Calculated properties

* ordered Hf$_{0.5}$Zr$_{0.5}$N (P4/mmm, #123), (110) surface plane, film 4.6 angstroms in thickness: DFT (PBE) average nearest-neighbour interatomic distance 2.219 Å, extent of the slab's atomic coordinates along the surface normal 2.378 Å, shortest interatomic distance 2.181 Å
* Al$_{2}$InGaO$_{6}$ (aluminum indium gallium oxide) (P-3m1, #164), (10-10) surface plane, film 8.2 angstroms in thickness: revPBE calculated energy gap 1.89 eV
* PbSi$_{5}$C$_{6}$ (Cm, #8): GFN1-xTB (tight binding) cell volume per atom 12.1 A^3/atom
* magnesium ditantalate (Pmn2$_{1}$, #31), nitrogen substituting for oxygen (site 4 of 4), 1 of 24 replaced: HSE06@PBE (remark: doubtful) calculated maximum gap around the Fermi energy 2.045 eV; vs experimental value: undoped MgTa2O6 (P42/mnm): band gap 4.28 eV (absorption edge in optical transmission)
* W2Mo (P-3m1), (10-10) surface, 3.8 Å film: DFT (LDA) N(E) within ~0.2 eV of E$_{F}$ 1.037 states/eV per atom
* ordered Mg$_{0.5}$Zn$_{0.5}$O (Cm, #8), copper substituting for zinc, -1.5% biaxial strain in the (10-10) plane (cubic {211}), 1 in 9 substituted: DFT (PBEsol) substitution energy 2.62 eV
* BiSbSTe$_{2}$ (C2/m, #12): PBE+D3(BJ) ΔH$_{f}$ -0.27 eV/atom
* Ta-W-Mo compound TaWMo (P3m1, #156), (11-20) surface plane, film 9.1 angstroms in thickness: DFT (PBEsol) calculated energy gap 0.00 eV
* Be$_{3}$Te$_{2}$S (Cc, #9): PET-MAD-S 1.6 (machine-learned potential) cell volume per atom 19.6 A^3/atom
* Ta$_{2}$VB$_{6}$ (tantalum vanadium boride) (R-3m, #166): DFT (PBE) VRH shear modulus G 213.3 GPa, VRH-averaged elastic modulus E 515.3 GPa, highest zone-center phonon frequency of the computed cell 859.4 cm-1, E$_{mix}$ (ref. VB$_{2}$ and TaB$_{2}$, both P6/mmm) 9.721 meV atom⁻¹, ν (Hill average) 0.208, longitudinal acoustic velocity (polycrystalline average) 7.616 km/s
* SrAl$_{2}$Si$_{2}$ (strontium aluminum silicide) (P-3m1, #164), (11-20) surface plane, film 6.3 angstroms in thickness: WC N(E) within ~0.2 eV of E$_{F}$ 0.264 states/eV per atom
* α-V2O5 (Pmmn), (010) surface, 5.8 Å film: DFT (r2SCAN) ionization potential 6.92 eV